DFT results

Task: estimate the r²SCAN+U result for CaFe5O8 (space group I-4m2).
Answer: formation energy per atom -1.86 eV atom⁻¹

Q: What does HSE06 hybrid DFT give for SrCaMg2Si2 (space group P4/nmm)?
A: The calculated band gap is 0.17 eV.

Q: What does HSE06 hybrid DFT give for NeSrTa2O6 (space group Amm2)?
A: The calculated Eg (direct) is 4.53 eV, the ρ is 7.24 g cm⁻³ and the energy relative to competing phases is 81 meV/atom.

Q: What does r2SCAN meta-GGA give for Ba3SrCuO5 (space group Pmmn)?
A: The calculated Eg (direct) is 1.08 eV.

Task: estimate the r2SCAN meta-GGA result for TlBa2YCu2O7 (space group P4/mmm).
Answer: formation energy per atom -2.06 eV atom⁻¹

Task: estimate the evGW0 from PBE result for Cs2PbHgF6 (space group Fm-3m).
Answer: minimum direct band gap (evGW0) 5.38 eV

Q: What does HSEsol give for ditellurium chloride (Te2Cl) (space group C2/m)?
A: The formation energy per atom is -0.23 eV atom⁻¹.

When BaO (NaCl type, Fm-3m) is measured, the smallest direct gap is 3.98 eV (single crystal, 2 K, direct gap at X point).
Task: estimate the HSE06 hybrid DFT result for barium oxide (BaO) (space group Cmcm).
Answer: calculated Eg (direct) 3.41 eV

Q: What does r²SCAN+U give for Fe3CrO6 (space group R3)?
A: The formation energy per atom is -1.86 eV atom⁻¹.

Task: estimate the r²SCAN+U result for Li8V9O12(AsO4)7 (space group P1) (remark: the magnetic order is undecided).
Answer: net magnetization 0.12 μ_B/atom

Q: What does r2SCAN meta-GGA give for La4Tc3O12 (space group R-3)?
A: The atomic volume is 12.7 Å³/atom.

Measurements on LiMnAs (P4/nmm) find an ordered moment of 3.72 μB (for Mn, at 1.6 K, by neutron diffraction, on a powder).
Q: What does HSE06 hybrid DFT give for LiMnAs (space group P4/nmm)?
A: The site magnetic moment (max.) is 4.30 Bohr magnetons and the magnetisation μ0M is 0.00 T.

Task: estimate the r²SCAN+rVV10 result for indium(I) chloride (InCl) (space group Fm-3m).
Answer: net magnetization 0.00 μ_B/atom

Task: estimate the r2SCAN meta-GGA result for ScHf2NbCu2 (space group P4/mmm).
Answer: ρ 9.56 g cm⁻³, energy relative to competing phases 68 meV/atom, cohesion energy 5.26 eV atom⁻¹ and DOS at the Fermi level 0.85 per eV per atom

Q: What does r²SCAN+U give for nickel metavanadate (NiV2O6) (space group C2/c)?
A: The formation energy per atom is -2.11 eV atom⁻¹.

Q: What does r²SCAN+rVV10 give for LiCuNbBr7 (space group C2/m)?
A: The atomic volume is 27.0 Å³/atom.